Bi2Te2Se (R-3m): theory against experiment

Lattice constant a
- calculated, PBE+D3(BJ): 4.298 Å
- experiment: 4.281 Å (powder X-ray diffraction)

Density
- calculated, PBE+D3(BJ): 7.875 g/cm³
- calculated, HSE06+D3: 8.18 g/cm³
- experiment: 8.08 g/cm³ (kawazulite, calculated from X-ray cell)
- experiment: 7.5 g/cm³ (kawazulite)

Lattice constant c
- calculated, PBE+D3(BJ): 29.73 Å
- experiment: 29.86 Å (tetradymite type, hexagonal axes)
- experiment: 29.66 Å (kawazulite, X-ray diffraction)
- experiment: 29.766 Å (single crystal, 298 K, X-ray diffraction)